Calculated properties

cubic yttrium tungsten fluoride YWF6 (Fm-3m) by r2SCAN+SOC -> volume 18.7 Å³/atom
rhombohedral Be1 S1 Te1 Zn1 (R3m) by mBEEF -> volume 21.3 Å³/atom
monoclinic intermetallic AlGa (Cm) by r²SCAN -> volume 22.1 Å³/atom
MgZnS2 (Cm) by r²SCAN -> volume 21.1 Å³/atom
monoclinic Ge2 Pt2 S1 Te1 (P21), at 20 GPa by vdW-DF3-opt2 -> volume 16.9 Å³/atom
monoclinic B2 O4 Pd1 (C2/c) by r²SCAN -> volume 8.8 Å³/atom [observed: B2 O4 Pd1 (I-42d): volume = 9.24 Å³/atom (diffraction)]
NaCaLaF6 (P3) by r2SCAN+SOC -> volume 13.3 Å³/atom
ScZrAg4 (P4/mmm) by r²SCAN -> volume 18.7 Å³/atom